At the DFT-LDA level, tetragonal HfNb2Mo [P4/mmm, #123] (+4.5% shear strain between [001] and [100]) shows a calculated VBM–CBM gap of 0.00 eV.
At the DFT-LDA level, rhombohedral Cd3Zn4Se7 [R3, #146] shows a calculated VBM–CBM gap of 0.61 eV.
At the DFT-LDA level, tetragonal Sr2Ca2Ru4SiGe3 [I4mm, #107] (+2.4% biaxial strain in the (001) plane, other dimensions held) shows a calculated VBM–CBM gap of 0.00 eV.
At the DFT-LDA level, ZrMo2O8 [C2/c] shows a calculated VBM–CBM gap of 2.86 eV.
At the HISS level, rhombohedral In3AlAs3Bi [R3m, #160] shows a calculated VBM–CBM gap of 0.00 eV.
At the r²SCAN0 level, triclinic PdPtSn2S8 [P-1, #2] (+3.6% biaxial strain in the (100) plane) shows a calculated VBM–CBM gap of 1.59 eV.
At the HISS level, tetragonal HfZr5Rh4Cu2 [I4mm, #107] shows a calculated VBM–CBM gap of 0.00 eV.
According to QSGW, trigonal MgAs2O6 [P-31m, #162] has a calculated VBM–CBM gap of 7.10 eV.
At the HISS level, orthorhombic NiAsSe [Pmn2_1, #31] shows a calculated VBM–CBM gap of 0.00 eV.
According to HSE, Mg2Zn2Se3Te [C2] has a calculated VBM–CBM gap of 2.73 eV.
According to HSE12s, 1T-VTe2 [P-3m1] (+4.5% shear strain between [1-100] and [11-20]) has a calculated VBM–CBM gap of 0.00 eV.
At the HSE level, tetragonal Fe2Pd3Cu [P4/mmm, #123] (on the lattice of Fe2Pd3Au) shows a calculated VBM–CBM gap of 0.00 eV.
At the HSEsol level, tetragonal Nb2MoRu [P4/mmm, #123] shows a calculated VBM–CBM gap of 0.00 eV.
At the PBEsol+D3(BJ) level, tetragonal GaAl2P2As [I-4m2, #119] (+1.5% biaxial strain in the (001) plane) shows a calculated VBM–CBM gap of 1.23 eV.
According to HSE, orthorhombic Al3As2Sb [Cmc2_1, #36] has a calculated VBM–CBM gap of 1.88 eV.
According to optB88-vdW, tetragonal K2MnCl5Br [I4mm, #107] has a calculated VBM–CBM gap of 0.95 eV.
At the HSE level, trigonal SnGe4Pb7 [P3m1, #156] shows a calculated VBM–CBM gap of 0.00 eV.
At the r²SCAN level, trigonal lithium hexafluorogermanate (Li2GeF6) [P-31m, #162] shows a calculated VBM–CBM gap of 7.27 eV.
At the HSE level, rhombohedral Hg2Zn5STe6 [R3m, #160] shows a calculated VBM–CBM gap of 0.52 eV.
At the HSE level, luzonite-type In0.25Ga0.75N shows a calculated VBM–CBM gap of 2.15 eV. When In0.25Ga0.75N (alloy, wurtzite, P63mc) is measured, the band gap is 2.71 eV (film, spectroscopic ellipsometry).
According to HISS+SOC, orthorhombic Au2GeSiS4 [Fmm2, #42] (on the lattice of Ag2GeSiS4) has a calculated VBM–CBM gap of 2.20 eV.
At the rVV10+SOC level, trigonal MgTlAsCl6 [P312, #149] shows a calculated VBM–CBM gap of 2.76 eV.
At the BEEF-vdW level, Rb2MoH4Br2 [I4/mmm] shows a calculated VBM–CBM gap of 0.00 eV.
At the GGA-PBEsol level, MgTa2C [R3m] shows a calculated VBM–CBM gap of 0.00 eV.
According to HISS, In2GaAlSe4 [C2] (+4.5% biaxial strain in the (001) plane, other dimensions held) has a calculated VBM–CBM gap of 2.38 eV.
According to DFT-LDA, tetragonal AgCu2Al4 [I4/mmm, #139] has a calculated VBM–CBM gap of 0.00 eV.
According to HSE, orthorhombic Y2Ag2Te [Amm2, #38] has a calculated VBM–CBM gap of 0.00 eV.
At the HSE level, rhombohedral cesium tin tribromide (CsSnBr3) [R-3c, #167] shows a calculated VBM–CBM gap of 1.22 eV.
According to rev-vdW-DF2, orthorhombic lithium indium sulfide (LiInS2) [Pmn2_1, #31] has a calculated VBM–CBM gap of 1.05 eV. In the lab, LiInS2 (Pna21) shows a band gap of 3.59 eV (298 K).
According to DFT-LDA, orthorhombic Ti6Cd2Cu [Fmmm, #69] has a calculated VBM–CBM gap of 0.00 eV.
At the vdW-DF-cx level, tetragonal YVS4 [I4_1/amd, #141] shows a calculated VBM–CBM gap of 0.60 eV.
At the HSE level, Sn3GeSe4 [Pm] (-0.75% uniaxial strain along [010]) shows a calculated VBM–CBM gap of 0.89 eV.